DFT results

According to DFT-PBEsol, Sr4In2Zn6Sn3Ge5 in Fmm2 (on the lattice of Sr4In2Au6Sn3Ge5) has a theoretical band gap of 0.00 eV. At the rVV10 level, triclinic V2O5 (vanadium(V) oxide) in P-1, #2 shows a bulk modulus of 66 GPa. In experiments on V2O5 (Pmmn), the bulk modulus is 50 GPa. At the DFT-PBEsol level, orthorhombic Hf6TaZr in Amm2, #38 shows a density of states within about 0.2 eV of the Fermi level of 0.967 states/eV per atom, a shear modulus (Hill average) of 34.91 GPa, a Young's modulus (Hill average) of 95.24 GPa, a Poisson's ratio (Hill average) of 0.364, a longitudinal speed of sound in a polycrystal of 3.519 km/s and a transverse speed of sound in a polycrystal of 1.628 km/s. According to r²SCAN+D3(BJ), monoclinic C3H9ISn in P21/m, #11 (3 GPa) (remark: doubtful) has a longest distance from I to its first shell of neighbours of 3.150 Å. According to DFT-PBEsol, tetragonal AlAuSe4Ti in I-4, #82 (fixed AgAlTiSe4 cell) has a hole mass (harmonic mean over directions) of 1.038 m_e and a median energy of the optical transitions of 2.667 eV. According to DFT-r2SCAN, monoclinic Ag2GaS4Sc in C2, #5 (C2-type ordering) has an electron effective mass of 0.36 electron masses. According to DFT-HSE06, BaSrPt2Pb6 in Amm2 (on the lattice of BaSrPt2Sn6) has a theoretical band gap of 0.00 eV. At the PBEsol+SOC level, perovskite strontium ferrate(IV) (up-up-down spin configuration) shows a magnetic moment of 0.24 μB per atom. Measurements on SrFeO3 (Pm-3m) find a saturation moment per atom of 0.7 μB (in a saturating field, 4 K, pulsed-field magnetization along [111]). According to MACE-MPA-0 (machine-learned potential), La2Co3Ga in R-3m has a formation energy of -0.20 eV per atom. According to r²SCAN+D3(BJ), Bi6Se4S2Te3 in P-1 has an electron effective mass of 0.17 electron masses. According to DFT-PBEsol, BaSrSn4O6 in Amm2 has a formation energy of -1.90 eV per atom. At the MACE-MPA-0 (machine-learned potential) level, orthorhombic Cd3MnS3Se in Amm2, #38 shows a volume of 26.1 Å³ per atom. According to DFT-PBEsol, rhombohedral HgPb2Sn2Te5 in R3m, #160 has a volume of 31.1 Å³ per atom. At the PET-OMat-S (machine-learned potential) level, NaSbSe2 in R-3m shows a bulk modulus of 36 GPa. According to HISS, triclinic C15H15N3O2 in P-1, #2 (3 GPa) has a theoretical smallest direct gap of 2.144 eV and a hole mass (harmonic mean over directions) of 1.908 m_e. At the SevenNet-l3i5 (machine-learned potential) level, cubic K2O6TaZr in Fm-3m, #225 (under biaxial strain of +1.5% in the (001) plane) shows a volume of 14.4 Å³ per atom. At the DFT-PBEsol level, NaBaCdSb in P-43m shows a theoretical band gap of 0.00 eV. At the DFT (LDA) level, YTi2Ge4 in Immm shows a theoretical band gap of 0.00 eV. At the DFT-r2SCAN level, PdCo2Pt5Ni2 in P2/m (-2% uniaxial strain along [100]) shows a lattice constant a of 4.518 Å, a lattice constant b of 2.725 Å, a lattice constant c of 11.06 Å, a density of 16.14 g/cm³, a mean distance to the nearest neighbour of 2.609 Å and a shortest distance from Ni to its first shell of neighbours of 2.609 Å. At the BLYP level, tetragonal FeNi2Ta in P4/mmm, #123 shows a magnetic moment of 0.22 μB per atom. At the DFT-r2SCAN level, NaReF6 in R-3m shows a formation energy of -2.46 eV per atom. At the DFT-r2SCAN level, orthorhombic O4TaTi in Pnc2, #30 shows a magnetic moment of 0.17 μB per atom. According to optB88-vdW, rhombohedral GaNiO6Sc2 in R3, #146 has a density of states within about 0.2 eV of the Fermi level of 0.331 states/eV per atom, a spin polarisation near the Fermi level of 100 % and a largest spin moment on one atom of 0.750 μB. At the PET-OMat-S (machine-learned potential) level, monoclinic Cd2K2SrTe4 in C2/m, #12 shows a bulk modulus of 16 GPa. At the CHGNet 0.3.0+D3(BJ) (machine-learned potential) level, monoclinic C20H8Cl4N2 in P21/c, #14 (remark: without LO-TO splitting) shows a highest zone-center phonon of 3144 cm⁻¹. At the DFT-PBEsol level, orthorhombic O6Si2Sn in C222, #21 (under biaxial strain of +2.4% in the (001) plane) shows a volume of 16.5 Å³ per atom. At the HSE06+BSE level, trigonal Cd3F6S2Si in P-3m1, #164 (fixed Hg3SiS2F6 cell) shows a refractive index at 589 nm with excitons of 2.007. According to DFT-HSE06, Cs4CdSc2Cl12 in R-3m has a volume of 30.8 Å³ per atom. According to DFT-HSE06, MgTiCdGa in Pmmm has a density of states within about 0.2 eV of the Fermi level of 0.321 states/eV per atom and a mean Fermi velocity of 6.301 10⁵ m/s. According to HSE06+D3, triclinic C9H8BrNO2 in P-1, #2 has a lattice constant a of 6.828 Å, a lattice constant b of 7.257 Å, a lattice constant c of 9.705 Å, a density of 1.802 g/cm³, a mean distance to the nearest neighbour of 1.184 Å and a shortest distance from H to its first shell of neighbours of 1.078 Å. Measurements on it find a = 6.979, b = 7.412, c = 9.766 Å (single crystal, 296 K, single-crystal X-ray diffraction, on the paper's own axes). At the DFT-PBEsol level, hexagonal AuC2PTa4 in P-6m2, #187 shows a volume of 13.9 Å³ per atom. According to DFT-PBEsol, tetragonal Ni2Sc3Zr in P4/mmm, #123 has a bulk modulus of 96 GPa.